{"formula": "Ga6AsSb5", "sg": "Cm", "xc": "MACE-MPA-0 (machine-learned potential)", "GH [GPa]": 25.85, "aggregate Young's modulus Y (VRH) [GPa]": 65.98, "Poisson's ratio νH in the Hill approximation": 0.276, "estimated Vickers hardness (empirical correlation) [GPa]": 3.904, "longitudinal acoustic velocity (polycrystalline average) [km/s]": 3.973, "S-wave velocity of the polycrystalline material [km/s]": 2.209}
{"formula": "L21 VNi2Sn", "xc": "PBE", "remark": "doubtful", "magnetic moment per atom [Bohr magnetons per atom]": 0.2}
{"formula": "Al2GaP2As", "sg": "P3m1, no. 156", "xc": "HSE06@PBE", "theoretical band-gap energy [eV]": 1.9}
{"formula": "zinc-blende GaSb", "sg": "F-43m", "case": "+2% biaxial strain in the (001) plane", "xc": "PBE", "remark": "without LO-TO splitting", "highest Γ-point phonon frequency [1/cm]": 205, "measured": "unstrained GaSb (zinc blende, F-43m): highest zone-centre phonon 225.6 cm⁻¹ (Raman scattering)"}